DFT results

## stannite-type CuZn2InSe4
r2SCAN+rVV10 results
V/N: 23.3 A^3/atom

## orthorhombic ordered NiSn0.25Ge0.75 (Imm2, #44)
r2SCAN meta-GGA results
V/N: 14.5 A^3/atom

## monoclinic Ca1 Ge2 N2 Sr2 (P21/m, #11)
r2SCAN meta-GGA results
V/N: 21.3 A^3/atom

## rhombohedral Ca2 Rh1 Zn6 (R-3m, #166)
r2SCAN meta-GGA results
V/N: 17.7 A^3/atom

## orthorhombic Mg2 N3 Ta1 (Cmc21, #36)
r2SCAN+rVV10 results
V/N: 13.1 A^3/atom

## orthorhombic C2 O1 Th3 (Immm, #71)
r2SCAN+rVV10 results
V/N: 18.2 A^3/atom

## orthorhombic Br4 Ca1 Li2 (Cmmm, #65)
r2SCAN meta-GGA results
V/N: 26.1 A^3/atom

## Gd7Ni2Te2 (Imm2)
r2SCAN meta-GGA results
V/N: 27.4 A^3/atom

## tetragonal B1 Li1 O2 (I-42d, #122)
HSE06 hybrid DFT results
V/N: 7.1 A^3/atom
experimental value: B1 Li1 O2 (P21/c): volume 9.26 Å³/atom (diffraction)

## Zn2GeS4 (I-4)
r2SCAN meta-GGA results
V/N: 20.7 A^3/atom

## monoclinic H1 S2 Tb1 (P21/m, #11)
r2SCAN meta-GGA results
V/N: 19.3 A^3/atom

## TiW3 (Immm)
r2SCAN meta-GGA results
V/N: 15.8 A^3/atom

## cubic Ag1 Au1 Cd2 (Fm-3m, #225)
r2SCAN meta-GGA results
V/N: 18.7 A^3/atom
experimental value: volume 18.35 Å³/atom (diffraction)

## orthorhombic La1 Te5 (Cmcm, #63)
r2SCAN+D4 results
V/N: 38.3 A^3/atom

## trigonal In1 Sn2 Te3 (P-3m1, #164)
r2SCAN meta-GGA results
V/N: 31.5 A^3/atom

## cubic Sn1 Ti3 (Pm-3n, #223)
r2SCAN meta-GGA results
V/N: 18.3 A^3/atom